Computed values

1. CdHgTe$_2$ (P3m1): DFT (r2SCAN) cell volume per atom 35.4 A^3/atom
2. AuHfPt$_2$ (P4/mmm): DFT (r2SCAN) lowest optical-branch frequency at the BZ center (negative for an imaginary mode) 80.00 cm⁻¹
3. Ti$_4$Zr (I4/m): DFT (PBEsol) density of states within about 0.2 eV of the Fermi energy 1.457 states/eV per atom, Voigt–Reuss–Hill shear modulus 36.37 GPa, Hill Young's modulus E$_H$ 98.18 GPa, elastic modulus C$_{11}$ 150.2 GPa, elastic modulus C$_{12}$ 78.07 GPa, elastic modulus C$_{13}$ 97.75 GPa
4. AgRh$_2$Y$_3$ (P4/mmm): DFT (PBEsol) density of states within about 0.2 eV of the Fermi energy 0.640 states/eV per atom, Voigt–Reuss–Hill shear modulus 27.09 GPa, Hill Young's modulus E$_H$ 74.38 GPa, elastic modulus C$_{11}$ 125.1 GPa, elastic modulus C$_{12}$ 95.70 GPa, elastic modulus C$_{13}$ 77.68 GPa
5. BiVZr (I4/mmm): hybrid DFT (HSE06) cell volume per atom 21.8 A^3/atom
6. P$_2$RuSc$_6$ (P$\bar{6}$2m): DFT (PBEsol) elastic modulus C$_{33}$ 132.9 GPa, elastic modulus C$_{44}$ 68.77 GPa, Voigt-Reuss-Hill Poisson ratio ν$_{VRH}$ 0.301, polycrystalline longitudinal sound velocity 6.012 km s⁻¹, speed of sound (shear waves, polycrystal) 3.208 km s⁻¹, elastic Debye temperature θ$_D$ 402.8 K
7. AsBi$_3$Te$_6$ (R3m): GW (G₀W₀@HSE06) theoretical lowest direct band-gap energy E$_{dir}$ 0.602 eV
8. Ba2CrNbSO5 (I4mm): OFR2 (remark: not the ground state) cell volume per atom 14.5 A^3/atom
9. TaGeAs (I4mm): DFT (r2SCAN) (remark: without LO-TO splitting) maximum zone-center phonon frequency (no LO-TO splitting) 237 cm⁻¹
10. wurtz-stannite Cu$_2$MgS$_4$Si: DFT (r2SCAN) theoretical band gap E$_g$ 2.22 eV; vs experimental value: band gap = 3.2 eV (powder, UV/Vis/NIR diffuse reflectance)
11. Ge$_2$Si$_2$TiW (F222): PET-MAD-S 1.6 (machine-learned potential) Voigt–Reuss–Hill shear modulus 116.8 GPa, Hill Young's modulus E$_H$ 279.1 GPa, Voigt-Reuss-Hill Poisson ratio ν$_{VRH}$ 0.195, polycrystalline longitudinal sound velocity 6.095 km s⁻¹, speed of sound (shear waves, polycrystal) 3.753 km s⁻¹, elastic Debye temperature θ$_D$ 506.1 K
12. Hf2AlSi2 (Immm): SG4 bulk modulus B$_0$ 150 GPa